rhombohedral Ag3 Au3 O4 (R-3m) (+1.2% strain applied along the [0001] axis) was studied in DFT (r2SCAN), where its V/N equals 16.7 A^3/atom.
tetragonal Cl1 La1 O4 Sb2 (P4/mmm) was studied in DFT (PBEsol), where its V/N equals 16.2 A^3/atom.
Experimentally, unstrained C10H8BrN3O2 (P21/m) has a volume of 11.25 Å³/atom (295 K, diffraction). Within r2SCAN+D3(BJ), monoclinic C10H8BrN3O2 (P2_1/m) ((001) biaxial strain, ε = -1%) is found to have a V/N of 10.4 A^3/atom.
Within MACE-MPA-0 (machine-learned potential), rhombohedral Pb5 S7 Sn1 Zn1 (R3m) is found to have a V/N of 25.9 A^3/atom.